Computed values

| formula | space group | case | functional | result | experiment |
|---|---|---|---|---|---|
| Rh2O3(II)-type ferric oxide | - | -2.25% biaxial strain in the (100) plane | SevenNet-0 (machine-learned potential) | cell volume per atom 10.0 A^3/atom | unstrained Fe2O3 (R-3c): volume = 10.09 Å³/atom (diffraction) |
| WV₂CrN₄ | No. 65 | - | PBEsol | cell volume per atom 8.9 A^3/atom | - |
| fluorite-type SiO2 | Fm-3m | - | PBEsol | energy per atom referenced to the C2/m structure 1011 meV atom⁻¹ | - |
| CSi7 | P-4m2 | -1.5% uniaxial strain along [110] | GFN1-xTB (tight binding) | DOS within ~0.2 eV of E_F 0.042 states/eV per atom; energy difference ΔE with respect to the unstrained lattice 1.392 meV atom⁻¹; tension-positive uniaxial stress -1.520 GPa | - |